formula  symmetry  case  method  remark  result  expt.
Li3NbTe4  P-43m, cubic  -  GGA-PBEsol  -  formation energy from the elements -0.60 eV/atom  -
GaSb (gallium antimonide)  -  +1.5% shear, axes [110] and [001]  GGA-PBEsol  doubtful: the gap is so narrow that the bands may be crossed or inverted  computed direct gap E_g,dir 0.043 eV  unstrained GaSb (ZnS type, F-43m): band gap 0.7 eV (298 K)
Al2PAs  P21/m, monoclinic  -  PET-OMAD-S (machine-learned potential)  -  mean atomic volume 22.4 A^3/atom  -
InSb (indium antimonide)  -  +1% (001) biaxial strain  r²SCAN  -  mean atomic volume 35.6 A^3/atom  unstrained InSb (F-43m): volume 33.85 Å³/atom (diffraction)
V4CN  C2/m, monoclinic  -  PET-OMat-S (machine-learned potential)  -  formation energy from the elements -0.75 eV/atom  -
Cu4MnSe4  I-42m, tetragonal  -  N12  -  near-Fermi-level density of states (DOS, window half-width ≈ 0.2 eV) 0.351 states/eV per atom; DOS spin polarization near E_F 99.60 %; maximum local spin moment 2.993 μ_B  -
ScIn2GaN4  C2/m, monoclinic  -1.5% (010) biaxial strain  r²SCAN  -  mean atomic volume 11.3 A^3/atom  -
In4GaAs3Sb2  R3m  +1.5% biaxial strain in the (11-20) plane  GGA-PBEsol  without LO-TO splitting  highest optical phonon frequency at Γ 211 cm⁻¹  -
B2 CoGa  -  -  GGA-PBEsol  -  ρ(300 K) 7.2 micro-ohm cm  -
Bi2GeTe4  C2/m, monoclinic  -  GGA-PBEsol  -  mean atomic volume 32.8 A^3/atom  Bi2GeTe4 (R-3m): volume 29.61 Å³/atom (diffraction)
Ag4Al3  Immm, orthorhombic  -1% (001) biaxial strain  HSE  -  near-Fermi-level density of states (DOS, window half-width ≈ 0.2 eV) 0.223 states/eV per atom; E(ε) − E(0) 1.287 meV atom⁻¹; mean in-plane normal stress in the tension-positive convention -1.388 GPa  -
Sn2Ge4SiC  Fmm2, orthorhombic  [001] axis strained uniaxially by +1.6%  r²SCAN+D3(BJ)  -  near-Fermi-level density of states (DOS, window half-width ≈ 0.2 eV) 0.031 states/eV per atom  -
Ag3BiS4  I-42m, tetragonal  -  mBEEF  -  near-Fermi-level density of states (DOS, window half-width ≈ 0.2 eV) 0.438 states/eV per atom  -
MgCdGe2P4  I-4, tetragonal  -  DFT-LDA  doubtful  CBM effective mass 0.23 m_0  -
Zn3Se2Te  Imm2  -  OFR2  -  orientationally averaged effective hole mass (harmonic average) 0.248 m_0  -
Fr2Ga2P2O  C2/m, monoclinic  -  GGA-PBEsol  without LO-TO splitting  highest optical phonon frequency at Γ 621 cm⁻¹  -
Ge2As2Te5  P-3m1, trigonal  [11-20] axis strained uniaxially by -0.75%  r²SCAN+rVV10  without LO-TO splitting  highest optical phonon frequency at Γ 196 cm⁻¹  -
BiNbO4  I41/a  -  GGA-PBEsol  -  mean atomic volume 13.2 A^3/atom  BiNbO4 (P-1): volume 13.55 Å³/atom (diffraction)
KAgSe  P4/nmm, tetragonal  +5.4% shear, axes [001] and [110]  DD-r²SCANH  -  computed direct gap E_g,dir 1.896 eV  -
T′-La2CuO4  I4/mmm  -2.25% biaxial strain in the (100) plane, other dimensions held  r²SCAN  -  near-Fermi-level density of states (DOS, window half-width ≈ 0.2 eV) 0.106 states/eV per atom; E(ε) − E(0) 14.38 meV atom⁻¹; mean in-plane normal stress in the tension-positive convention -7.578 GPa  -
fluorite-type SrCl2  Fm-3m  -  GGA-PBEsol  -  mean atomic volume 27.4 A^3/atom  volume 28.23 Å³/atom (diffraction)
LiTiTe2  P-3m1  on the lattice of LiScTe2  DFT-LDA  -  near-Fermi-level density of states (DOS, window half-width ≈ 0.2 eV) 0.652 states/eV per atom; Fermi velocity averaged over the Fermi surface 2.017 10⁵ m/s; DOS spin polarization near E_F 30.29 %; maximum local spin moment 0.631 μ_B  -
MgCd2Zn4O7  Cm  +1% biaxial strain in the (001) plane  GGA-PBEsol  -  mean atomic volume 10.7 A^3/atom  -
GaAl2As2Sb  Pm  -  r²SCAN  -  orientationally averaged effective hole mass (harmonic average) 0.206 m_0  -
MgSnGe2O6  R3  -  r²SCAN+rVV10  -  mean atomic volume 13.5 A^3/atom  -
2H-SiC  P63mc  +1% uniaxial strain along [11-20], other dimensions held  Tersoff (force field)  -  E(ε) − E(0) 1.628 meV atom⁻¹; σ (uniaxial, tension positive) 5.140 GPa  -
Cs3RbN6I2  P4, tetragonal  -  HSE06+BSE  -  binding energy E_b of the lowest-energy direct exciton 2.603 eV; optical gap (lowest bright exciton) 4.458 eV; refractive index at 589 nm including excitonic effects 1.861  -
Ca2HgGe  Fm-3m, cubic  -  r²SCAN-L  doubtful: the gap is so narrow that the bands may be crossed or inverted  computed direct gap E_g,dir 0.136 eV  -
In3Ga2Al2Sb7  I-4m2  -  r²SCAN  -  mean atomic volume 31.7 A^3/atom  -
In3NPSb  P3m1, trigonal  -  r²SCAN  -  formation energy from the elements 0.04 eV/atom  -
PbMg4SeTe4  I4/mmm, tetragonal  at 4 gigapascals  r²SCAN  doubtful  orientationally averaged electronic relative permittivity ε_r,∞ 9.890; isotropically averaged refractive index n(λ → ∞) 3.145  -
BaPt3B2  P6/mmm, hexagonal  -  PET-MAD-S 1.6 (machine-learned potential)  -  elastic constant C44 61.71 GPa; ν (Hill average) 0.336; longitudinal sound velocity v_l (polycrystalline) 4.301 km/s; v_t (polycrystal) 2.138 km/s; Debye temperature derived from elastic moduli 287.8 K  -